{"compound": "Zr6O2N", "space_group": "P-31m", "method": "r2SCAN", "energy of formation [eV per atom]": -1.73}
{"compound": "RuSeS", "space_group": "P213", "method": "the study of doping limits (r2SCAN, against HSE06's band edges)", "n-type doping limit below the conduction-band bottom [eV]": -1.341, "p-type doping limit above the valence-band top [eV]": -0.29}
{"compound": "Heusler DyAg₂In", "method": "PBEsol", "remark": "4f moments left out", "net moment [μB per atom]": 0.00}
{"compound": "(111) orthorhombic V₅B₆ surface", "space_group": "Cmmm", "method": "r2SCAN+rVV10", "surface energy [J/m²]": 3.64}
{"compound": "(211) tetragonal Ta₄CoBe surface", "space_group": "P4/mcc", "method": "the study of adsorption in HSE06+D4 (starting from r2SCAN's structures)", "adsorption energy of O by HSE06+D4 [eV]": -2.95}
{"compound": "alpha-Al₂O₃", "method": "HSE06", "theoretical least direct gap [eV]": 8.10, "experiment": "band gap 9.0 eV"}
{"compound": "orthorhombic Ba₃SnO₄", "space_group": "Pnma", "method": "HSE06", "theoretical band gap [eV]": 3.55}
{"compound": "monoclinic Ge₃₂O", "space_group": "C2", "system": "no spin", "method": "r2SCAN", "volume [Å³ per atom]": 22.6}
{"compound": "tetragonal BaMn₂P₂", "space_group": "I4/mmm", "system": "Hᵢ center", "method": "r2SCAN", "volume that one added H atom takes up [Å³]": -0.1, "change of the cell's net moment with one H atom added [μB]": 0.00}
{"compound": "trirutile Ta₂VO₆", "method": "r2SCAN", "elongation of the equilibrium shape": 1.29, "flatness of the equilibrium shape": 1, "share of the equilibrium shape on its main form of face [%]": 49, "mean surface energy of the equilibrium shape [J/m²]": 1.35, "formation energy of a 5 nm particle [eV per atom]": -2.845, "sphericity of the equilibrium shape": 0.91}
{"compound": "monoclinic Hg₃TeS₂", "space_group": "C2", "method": "r2SCAN+rVV10", "energy of formation [eV per atom]": -0.19}
{"compound": "rhombohedral CdAlSbTe", "space_group": "R3m", "method": "HSEsol", "volume [Å³ per atom]": 31.1}